Heusler MnPd2Ge in Fm-3m by PBEsol -> enthalpy of formation -0.29 eV atom⁻¹
Hf4CN3 in Pmmm by MACE-MPA-0 (machine-learned potential) -> V/N 11.8 Å³ per atom
Hf2ZrS4Se2, atomically thin sheet, uniaxially strained by +1.6% along a shortest lattice vector by r²SCAN -> electron affinity 5.04 eV
TaNbCN in R3m, no. 160, under +4.5% shear between [1-100] and [0001] by PBE -> density of states within about 0.2 eV of the Fermi energy 0.296 states/eV per atom, avg. Fermi velocity v_F 7.557 10⁵ m/s, total energy per atom referenced to zero strain 12.52 meV per atom, shear stress 8.088 GPa
Al3P2As in Cm, no. 8, lattice fixed to that of Ga3P2As by r²SCAN (remark: doubtful) -> electron effective mass m* 0.32 m0
hafnium tin oxide (Hf3SnO8) in P-4m2, no. 115 by HSE06@PBE -> calculated minimum vertical band gap 4.254 eV
Ni3Cu3In2 intermetallic in R-3m, no. 166 by LDA (VWN) -> density of states within about 0.2 eV of the Fermi energy 0.535 states/eV per atom
ordered Ga0.6Al0.4P0.6As0.4 in Imm2, no. 44 by GFN1-xTB (tight binding) -> V/N 22.3 Å³ per atom
NaHZnP2O7 in P-1, no. 2, +3% [100] uniaxial strain, lateral dimensions fixed by PBE (remark: doubtful) -> harmonic average of the effective mass of holes over crystal directions 4.761 m0
potassium lanthanum titanium oxide (KLaTi2O6) in P4/mmm, no. 123 by PBE -> calculated bandgap 1.85 eV
ErMnGe3 in P63/mmc by PBE (remark: 4f levels left out) -> calculated gap between occupied and unoccupied bands at the sampled k-points (may overestimate the band gap, reported as 0 below 0.1 eV) 0.00 eV
rock-salt CrN by PBEsol (remark: not the ground state) -> Θ_D (elastic) 621.8 K
potassium silver bromide (KAgBr2) in P-3m1, no. 164 by HSE03 -> calculated bandgap 3.34 eV
rhenium molybdenum oxide (ReMoO6) in Pmm2, no. 25 by SevenNet-l3i5 (machine-learned potential) (remark: without LO-TO splitting) -> highest optical phonon frequency at Γ 801 cm^-1
potassium oxide (KO) in P-62m, no. 189 by PBEsol -> V/N 17.6 Å³ per atom [measured: KO (Cmce): volume 19.10 Å³/atom (diffraction)]
WReS3Te in P3m1, no. 156 by PBE+D3(BJ) -> enthalpy of formation -0.40 eV atom⁻¹
ruthenium silicide (RuSi2) in Fm-3m, no. 225 by PBEsol -> density of states within about 0.2 eV of the Fermi energy 0.732 states/eV per atom, avg. Fermi velocity v_F 5.773 10⁵ m/s
potassium lanthanum zirconium oxide (KLaZr2O6) in P4/mmm, no. 123 by PBE -> electron effective mass m* 0.61 m0
low quartz (SiO2) by PBE -> calculated minimum vertical band gap 5.968 eV [measured: SiO2 (P42/mnm): optical gap 8.75 eV (single crystal, 290 K, optical absorption threshold)]
Ti2CoCu intermetallic in P4/mmm, no. 123, uniaxial [100] strain of +1% by revPBE -> density of states within about 0.2 eV of the Fermi energy 1.151 states/eV per atom, avg. Fermi velocity v_F 2.648 10⁵ m/s
In4N3Sb in P3m1, at 2 GPa by PBEsol -> V/N 18.7 Å³ per atom
Cu2Mn2AsSb in P4mm, -2.4% uniaxial strain along [001] by PBEsol (remark: not the ground state) -> average Poisson strain 1.290 %
Hf2SnSiO8 in I-4m2, +1% biaxial strain in the (100) plane by HSE06@PBE -> calculated bandgap 4.79 eV
chalcopyrite CuGaSe2 in I-42d by HSEsol -> calculated bandgap 1.26 eV [measured: band gap 1.68 eV (chalcopyrite)]